DFT results

[hybrid DFT (HSE06)] BeCd4SSe4 (R3m): calculated smallest direct gap = 1.771 eV, hole mass (harmonic mean over directions) = 0.354 m_e, shear modulus (Hill average) = 17.39 GPa, Young's modulus (Hill average) = 47.19 GPa, elastic constant C11 = 75.15 GPa, elastic constant C12 = 42.65 GPa
[rev-vdW-DF2] monoclinic InLuNb2O8 (Cm, no. 8): calculated smallest direct gap = 3.803 eV
[mBJ] orthorhombic CdP2 (Pna2_1, no. 33), (001) biaxial strain, ε = -1.2%: calculated smallest direct gap = 2.302 eV [measured: unstrained CdP2 (P43212): band gap 2.06 eV (single crystal, 300 K)]
[RS-DDH] orthorhombic Sb2Se3 (Pnma, no. 62), (100) biaxial strain, ε = -2%: calculated smallest direct gap = 1.273 eV [measured: unstrained Sb2Se3 (Pnma): smallest direct gap 1.22 eV]